Calculated properties

Q: What does PBE give for CdSiO3 [Cm]?
A: The computed band gap is 0.00 eV.
In experiments on CdSiO3 (P21/c), the band gap is 5.1 eV (powder, 10 K, synchrotron UV-VUV luminescence excitation edge).

Q: What does r2SCAN give for ThAu [Cmcm, orthorhombic] ((001) in-plane biaxial strain of -3%)?
A: The D(E) averaged from about 0.2 eV below to about 0.2 eV above E_F is 0.979 states/eV per atom, the mean Fermi speed is 3.504 10⁵ m/s, the strain energy is 17.82 meV per atom and the average in-plane stress (tensile positive) is -3.812 GPa.

Task: estimate the revPBE result for TiTaSiGe [Pmmn, orthorhombic] ((100) in-plane biaxial strain of +1.2%).
Answer: D(E) averaged from about 0.2 eV below to about 0.2 eV above E_F 0.453 states/eV per atom

Q: What does r2SCAN give for MgGeN2 [R3m] (remark: doubtful: it includes the strain energy of another functional's geometry)?
A: The formation energy is -0.49 eV per atom.

Q: What does r2SCAN give for Sb8Se3Te [P3m1, trigonal] ((0001) in-plane biaxial strain of -2.4%)?
A: The unit-cell parameter a is 4.061 Å, the c-axis lattice parameter is 24.75 Å, the crystal density is 6.287 g/cm³, the average nearest-neighbour interatomic distance is 2.878 Å, the smallest first-neighbour distance of tellurium is 2.997 Å and the d_max from Te to its first coordination shell is 3.791 Å.

Q: What does SevenNet-l3i5 (machine-learned potential) give for KNaCo4Se4 [C2/m, monoclinic]?
A: The modulus of rigidity (Hill average) is 13.53 GPa and the E_Hill is 36.41 GPa.

Q: What does PBE give for Re2FeCu [Pmm2, orthorhombic] (-2.4% [001] uniaxial strain)?
A: The unit-cell parameter a is 2.704 Å, the b is 4.292 Å, the c-axis lattice parameter is 4.570 Å, the crystal density is 15.40 g/cm³, the average nearest-neighbour interatomic distance is 2.628 Å and the smallest first-neighbour distance of copper is 2.637 Å.

Task: estimate the rev-vdW-DF2 result for Cr2OTeCl2 [Pmm2, orthorhombic].
Answer: net magnetic moment μ 1.09 μB per atom